According to r2SCAN, substitutional nickel on the palladium site in tetragonal Y2RhPd [P4/mmm] (1 out of 8) has a substitution energy of 1.25 eV.

At the r2SCAN level, a neutral missing rhodium atom (10-fold site) in hexagonal HfRhSn [P-62c] (36-atom simulation cell) shows a density of states within about 0.4 eV of the Fermi energy of 0.327 states/eV per atom.

At the WC level, tetragonal CaRhGeSi2 (100) [I4mm] (4.2 Å slab) (remark: doubtful) shows a density of states within about 0.2 eV of the Fermi energy of 0.548 states/eV per atom.

At the PBEsol level, CaAgTeF [P4/nmm] shows a m_e* of 0.21 m₀.

According to r2SCAN+D3(BJ)-ATM, a neutral missing zinc atom (site 2 of 2) in orthorhombic BeZn3S2Se2 [Cmm2] (32-site supercell, all Δμ = 0 relative to the elemental phases) has a ΔE_f of 4.00 eV.

In the lab, undoped AgAlO2 (R-3m) shows an optical gap of 3.6 eV (powder, diffuse reflectance). At the HSEsol level, substitutional gold on the silver site in 3R-silver aluminium oxide (1 out of 7) shows a computed maximum gap around the Fermi energy of 2.628 eV and a computed energy gap between occupied and unoccupied states of 2.628 eV.

According to PBEsol, rhombohedral Zr2AlC (11-20) [R-3m] (4.9 Å slab) has an E_vac − E_F of 3.54 eV.

At the r2SCAN+D3(BJ) level, a 2D sheet of monoclinic TiMo4S8Se2 [Cm] (1L) shows an average nearest-neighbor distance of 2.416 Å, a z_max − z_min of the atomic positions of 3.310 Å, a cell length a of 3.220 Å and a lattice constant b of 28.07 Å.

According to r2SCAN, Zn substituting for Ge in Cu2GeS3 [Imm2] (1 in 5) has a cell length a of 3.686 Å, a lattice constant b of 11.14 Å, a unit-cell parameter c of 5.331 Å, an average distance from the dopant site to its 4 nearest neighbors of 2.329 Å and a relative change in mean atomic volume of -0.343 %.

At the HSE06 level, substitutional gallium on the cadmium site (next to 1 S and 3 Te) in hexagonal Cd3S2Te [P63mc] (1 out of 18) shows a computed maximum gap around the Fermi energy of 0.450 eV and a computed energy gap between occupied and unoccupied states of 0.000 eV.

According to PBEsol, hexagonal Na3Sr3Sb2Bi [P-62m] has a single-crystal elastic constant C13 of 18.31 GPa, a single-crystal elastic constant C33 of 64.88 GPa, a single-crystal elastic constant C44 of 25.43 GPa, a Poisson's ratio (Voigt–Reuss–Hill average) of 0.204, a longitudinal sound velocity v_l (polycrystalline) of 3.616 km/s and an aggregate shear-wave velocity V_S of 2.205 km/s.

According to r2SCAN, orthorhombic Nb3V3C4 [Amm2] has a density of states within about 0.4 eV of the Fermi energy of 0.491 states/eV per atom, a Voigt–Reuss–Hill shear modulus of 131.0 GPa, a VRH Young's modulus of 337.7 GPa, a mixing energy relative to Nb3C2 and V3C2 in the P4/mbm structure of 151.9 meV atom⁻¹, a Poisson's ratio (Voigt–Reuss–Hill average) of 0.289 and a longitudinal sound velocity v_l (polycrystalline) of 7.749 km/s.

At the SCAN level, Cd2Hg3SeTe4 [C2] shows a computed band gap of 0.00 eV.

According to PBEsol+D3(BJ), substitutional silver on the magnesium site in cubic Sr2MgSO6 [Fm-3m] (1 out of 4) has a computed maximum gap around the Fermi energy of 2.137 eV and a computed energy gap between occupied and unoccupied states of 0.000 eV.

At the r2SCAN level, tetragonal MoNi2 (001) [I4/mmm] (10.7 Å slab) shows a surface energy per unit area of 2.37 J/m^2.

According to HSE06, monoclinic CuIn2Sn2 (010) [C2/c] (11.5 Å slab) (remark: doubtful: it includes the strain energy of another functional's geometry) has a surface energy per unit area of 0.35 J/m^2.